Computed values

| formula | symmetry | system | method | remark | calculated energy gap of the cell's light-absorbing material [eV] | experiment |
|---|---|---|---|---|---|---|
| MgHgZn2Te4 | I-42m | light: sun, lifetime: 1, gap: HSE06, bands: semilocal | HSE06, with r²SCAN's spin-orbit correction | - | 1.62 | - |
| Sr4Sb2Te | I-42d | light: 638, lifetime: 1, gap: HSE06, bands: semilocal, shift: -0.15 | HSE06, with r²SCAN's spin-orbit correction and a shift set by hand | with an input set by hand | 1.64 | - |
| Ba4Sb2Te | No. 122 | light: 638, lifetime: 1, gap: G0W0, bands: semilocal | G0W0@r²SCAN, with r²SCAN's spin-orbit correction | - | 1.74 | - |
| orthorhombic magnesium tin nitride | - | light: 520, lifetime: 1, gap: HSE06, bands: semilocal | HSE06, with r²SCAN's spin-orbit correction | - | 2.27 | MgSnN2 (alloy, Fm-3m): band gap 2.3 eV |
| magnesium germanium arsenide | No. 122 | light: sun, lifetime: 1, gap: HSE06, bands: semilocal | HSE06, with r²SCAN's spin-orbit correction | - | 1.46 | - |
| Te2Se | No. 186 | - | HSE06, with r²SCAN's spin-orbit correction | - | 0.49 | - |
| Na3GaAs2 | No. 72 | light: sun, lifetime: 1, gap: HSE06, bands: semilocal | HSE06, with r²SCAN's spin-orbit correction | - | 1.32 | - |
| LiGa2AsSe2 | No. 119 | light: 520, lifetime: 1, gap: G0W0, bands: semilocal | G0W0@r²SCAN, with r²SCAN's spin-orbit correction | - | 2.06 | - |
| CdAlSbSe | No. 29 | light: sun, lifetime: 1, gap: HSE06, bands: semilocal | HSE06, with r²SCAN's spin-orbit correction | - | 1.62 | - |
| CdZn2TeSe2 | Cc | - | HSE06, with r²SCAN's spin-orbit correction | - | 1.86 | - |
| Bi2Mg10Te7 | No. 5 | light: 520, lifetime: 1, gap: HSE06, bands: semilocal, hole mobility: 15 | HSE06, with r²SCAN's spin-orbit correction | with an input set by hand | 1.91 | - |
| Zn2TeSe | No. 160 | - | HSE06, with r²SCAN's spin-orbit correction | - | 1.29 | ZnSe0.5Te0.5 (alloy, F-43m): band gap 2.12 eV |
| chalcopyrite CuGaS2 | I-42d | light: 520, lifetime: 1, gap: HSE06, bands: semilocal | HSE06, with r²SCAN's spin-orbit correction | - | 2.14 | band gap 2.5 eV (chalcopyrite, 298 K) |
| LiBa3Sc2GaAs2O5 | No. 119 | light: sun, lifetime: 1, gap: HSE06, bands: semilocal | HSE06, with r²SCAN's spin-orbit correction | - | 1.40 | - |
| MgGaAlSnAs4 | No. 82 | light: sun, lifetime: 1, gap: HSE06, bands: semilocal | HSE06, with r²SCAN's spin-orbit correction | - | 1.48 | - |
| cadmium germanium nitride | No. 33 | light: 520, lifetime: 1, gap: HSE06, bands: semilocal | HSE06, with r²SCAN's spin-orbit correction | - | 2.26 | - |
| LiMgCdAlTe4 | No. 82 | light: 450, lifetime: 1, gap: HSE06, bands: semilocal | HSE06, with r²SCAN's spin-orbit correction | - | 2.56 | - |
| Mg5Sn3Ge2P10 | No. 33 | - | HSE06, with r²SCAN's spin-orbit correction | - | 2.15 | - |
| Rb5K4Pt2C4I5 | No. 5 | - | HSE06, with r²SCAN's spin-orbit correction | - | 1.30 | - |
| Tl6Mg5PdO16 | P2/m | light: lamp, lifetime: 1, gap: HSE06, bands: semilocal | HSE06, with r²SCAN's spin-orbit correction | - | 1.79 | - |
| TlPbOI | C2/m | light: 405, lifetime: 1, gap: HSE06, bands: semilocal | HSE06, with r²SCAN's spin-orbit correction | - | 2.50 | - |
| ZnAl2SnAs4 | No. 121 | light: sun, lifetime: 1, gap: HSE06, bands: hse06 | HSE06, with r²SCAN's spin-orbit correction | - | 1.52 | - |
| diamond cubic silicon | No. 227 | - | HSE06, without spin-orbit coupling | - | 1.14 | band gap 1.1 eV (diamond cubic) |
| RhPS | No. 29 | light: 405, lifetime: 1, gap: G0W0, bands: semilocal | G0W0@r²SCAN, with r²SCAN's spin-orbit correction | - | 2.08 | - |
| cinnabar-type mercury selenide | - | - | HSE06, with r²SCAN's spin-orbit correction | - | 1.40 | HgSe (F-43m): band gap 0.0 eV (zero-gap material) |
| Li2InAlTe4 | No. 82 | light: 450, lifetime: 1, gap: HSE06, bands: semilocal | HSE06, with r²SCAN's spin-orbit correction | - | 2.35 | - |
| CuAlSeS | No. 33 | light: 405, lifetime: 1, gap: HSE06, bands: semilocal | HSE06, with r²SCAN's spin-orbit correction | - | 2.81 | - |
| ZnAlAsTe | No. 160 | light: sun, lifetime: 1, gap: HSE06, bands: semilocal | HSE06, with r²SCAN's spin-orbit correction | - | 1.63 | - |
| Li2HgSnSe4 | No. 31 | light: lamp, lifetime: 1, gap: HSE06, bands: semilocal | HSE06, with r²SCAN's spin-orbit correction | - | 1.80 | band gap 1.93 eV (single crystal) |
| MgZnSe2 | No. 122 | - | HSE06, with r²SCAN's spin-orbit correction | - | 2.85 | - |
| RhSCl | P63mc | light: 405, lifetime: 1, gap: G0W0, bands: semilocal | G0W0@r²SCAN, with r²SCAN's spin-orbit correction | - | 2.24 | - |
| ZnTe | R3m | light: 520, lifetime: 1, gap: HSE06, bands: semilocal | HSE06, with r²SCAN's spin-orbit correction | - | 2.17 | ZnTe (phase not stated): band gap 2.26 eV (300 K, direct; zincblende and wurtzite not distinguished) |